Simulation summary

MoSi2-type Au2Al (space group I4/mmm), +3% biaxial strain in the (110) plane by GGA-PBEsol => min. optical phonon freq. at Γ (imag. as negative) 59.75 cm⁻¹
Mg2Zn3Se5 (space group I4/mmm) by MACE-MPA-0 (machine-learned potential) => C44 37.94 GPa, isotropic Poisson ratio (VRH) 0.262, polycrystalline P-wave velocity 4.696 km/s, isotropic aggregate VS 2.668 km/s, elastic Debye temperature θD 325.8 K
Lu2Mn3NiGe4 (space group C222, no. 21) by GGA-PBEsol => ΔHf -0.50 eV atom⁻¹
Co2Pt3Cu (space group P4/mmm, no. 123) by DFT-LDA => density of electronic states g(E) within roughly 0.4 eV on either side of the Fermi level 1.067 states/eV per atom, electron spin polarization in an energy window around EF -45.35 %, maximum spin magnetic moment on a single atom 1.849 μB
LaPtSb (space group P63mc, no. 186) by GGA-PBEsol (remark: without LO-TO splitting) => top zone-centre optical mode 182 cm⁻¹
ordered Mg0.75Zn0.25O (space group Imm2, no. 44), external pressure of 8 GPa by DSH => theoretical lowest direct band-gap energy E_dir 6.483 eV
hexagonal zinc telluride (space group P63mc, no. 186) by HSE (remark: doubtful: it includes the strain energy of another functional's geometry) => ΔHf -0.60 eV atom⁻¹ [measured: ZnTe (F-43m): formation enthalpy -119 kJ/mol (at 298 K)]
Sn5Si2C (space group Cmm2, no. 35) by HSE => density of electronic states g(E) within roughly 0.2 eV on either side of the Fermi level 0.308 states/eV per atom
Al4N3P (space group Cm, no. 8) by GGA-PBEsol => ΔHf -0.97 eV atom⁻¹
Sr2RuBO6 (space group Fm-3m, no. 225) by BLYP+SOC (remark: not the ground state) => density of electronic states g(E) within roughly 0.2 eV on either side of the Fermi level 0.437 states/eV per atom, maximum spin magnetic moment on a single atom 1.070 μB, magnitude of the largest atomic orbital magnetic moment 0.016 μB
SnPtSe4 (space group Imma, no. 74) by r²SCAN0 => theoretical lowest direct band-gap energy E_dir 1.909 eV
NbPd (space group P4/mmm) by HSE => theoretical electronic band gap 0.00 eV
Pt3Zn (space group Cmmm, no. 65) by HSE => theoretical electronic band gap 0.00 eV
La2B3C (space group Imm2) by r²SCAN (remark: without LO-TO splitting) => top zone-centre optical mode 725 cm⁻¹
Na2HgTe2 (space group I4/mmm, no. 139) by r²SCAN => volume 36.7 Å³ per atom
Pb6S2Se3Te (space group C2/m, no. 12) by GGA-PBEsol (remark: without LO-TO splitting) => top zone-centre optical mode 178 cm⁻¹
Ba2ScAsO6 (space group Fm-3m, no. 225) by SevenNet-0 (machine-learned potential) => modulus of rigidity (Hill average) 84.52 GPa, isotropic Young's modulus in the Voigt–Reuss–Hill (VRH) scheme 211.7 GPa, C11 232.5 GPa, C12 97.49 GPa, C44 98.24 GPa, isotropic Poisson ratio (VRH) 0.252
ordered HfZn0.5Cd0.5 (space group P4/mmm, no. 123) by HSE (remark: doubtful: the average over energy may be far from the value at the Fermi level itself, and can even change the other way) => density of electronic states g(E) within roughly 0.2 eV on either side of the Fermi level 0.605 states/eV per atom
Cr2MoFe (space group Fm-3m) by r²SCAN (remark: not the ground state; doubtful) => volume 12.9 Å³ per atom
yttrium oxyselenide (space group P-3m1, no. 164), -2% [11-20] uniaxial strain by r²SCAN => energy relative to the unstrained structure 3.550 meV atom⁻¹, σ (uniaxial, tension positive) -3.218 GPa
ordered Ga0.25Al0.75N (space group C2/m, no. 12) by r²SCAN => volume 8.5 Å³ per atom
rhodium trifluoride (space group R-3c, no. 167) by AM05 => ΔHf -1.68 eV atom⁻¹ [measured: formation enthalpy -1.557 eV/atom (298 K)]
ordered Mo0.75W0.25O3 (space group P1, no. 1), (001) biaxial strain, ε = +3% by HSE => theoretical electronic band gap 2.83 eV
Ba2CdC3N6 (space group C2/m, no. 12) by BLYP (remark: doubtful: the cell and its end members may not have kept one structure) => energy relative to the composition-weighted average of CdCN2 and BaCN2 in their R-3m forms 21.25 meV atom⁻¹